First-principles data

According to HSE06 hybrid DFT, tetragonal Bi2IO4Pr in #123 (under 12 GPa pressure) has a largest local spin magnetic moment μ_spin of 1.905 μ_B.
At the PBE+U level, hexagonal Fe3MnO7Sn in #173 shows a largest local spin magnetic moment μ_spin of 3.730 μ_B.
At the r2SCAN meta-GGA level, Ba2SrIrO6 in Fm-3m (remark: not the ground state) shows a largest local spin magnetic moment μ_spin of 1.651 μ_B.
At the HSE06 hybrid DFT level, hexagonal S4VW in #187 shows a largest local spin magnetic moment μ_spin of 1.138 μ_B.
At the PBE0 level, beta-chromium(III) phosphate in #63 (-3% (001) biaxial strain) (remark: not the ground state) shows a largest local spin magnetic moment μ_spin of 2.892 μ_B. When CrPO4 (Cmcm) is measured, the ordered moment is 2.55 μB (for Cr, give or take 0.1, at 5 K, by neutron diffraction, on a powder).
According to r2SCAN meta-GGA, monoclinic CdMnSeTe in #8 (+1.5% strain along [100], no Poisson relaxation) has a largest local spin magnetic moment μ_spin of 4.188 μ_B.
At the DFT (PBEsol) level, rhombohedral Co3PtS2Sn in #166 (+1.6% strain applied along the [0001] axis) shows a largest local spin magnetic moment μ_spin of 0.789 μ_B, an elastic strain energy of 1.492 meV per atom and a stress along the uniaxial loading direction (positive for tension) of 2.349 GPa.
At the HSEsol level, tetragonal O4VW in #113 shows a largest local spin magnetic moment μ_spin of 1.106 μ_B.
According to BLYP, tetragonal AlFeLa2O6 in #123 (under 5 GPa pressure) (remark: doubtful) has a largest local spin magnetic moment μ_spin of 2.052 μ_B.
According to PBE0, Suzuki-type Cl8MnNa6 (+3% strain applied along the [110] axis) has a largest local spin magnetic moment μ_spin of 4.487 μ_B.
At the PBE+U level, monoclinic O3Rb3V in #14 shows a largest local spin magnetic moment μ_spin of 1.790 μ_B.
According to r2SCAN meta-GGA, monoclinic Co2F2O4Se in #15 has a largest local spin magnetic moment μ_spin of 2.690 μ_B.
At the DFT-LDA level, rhombohedral yttrium chromite in #167 (-1.5% (0001) biaxial strain) shows a largest local spin magnetic moment μ_spin of 2.444 μ_B. In the lab, unstrained YCrO3 (orthorhombic perovskite, Pnma) shows an ordered moment of 2.45 μB (for Cr, 12 K, neutron powder diffraction).
At the PBE+U level, rhombohedral Na2O8SeV3 in #166 shows a largest local spin magnetic moment μ_spin of 1.790 μ_B.
According to r2SCAN meta-GGA, orthorhombic NaO4SnV in #26 has a largest local spin magnetic moment μ_spin of 1.820 μ_B.
At the DFT-LDA level, orthorhombic iron orthosilicate in #42 (shear strain of +6.75% between the [010] and [100] directions) shows a largest local spin magnetic moment μ_spin of 3.240 μ_B, an elastic strain energy of -3.791 meV per atom and a shear component of the stress tensor of 1.899 GPa. Experimentally, unstrained Fe2SiO4 (olivine, Pnma) has an ordered moment of 3.9 μB (for Fe, Fe II site, neutron diffraction).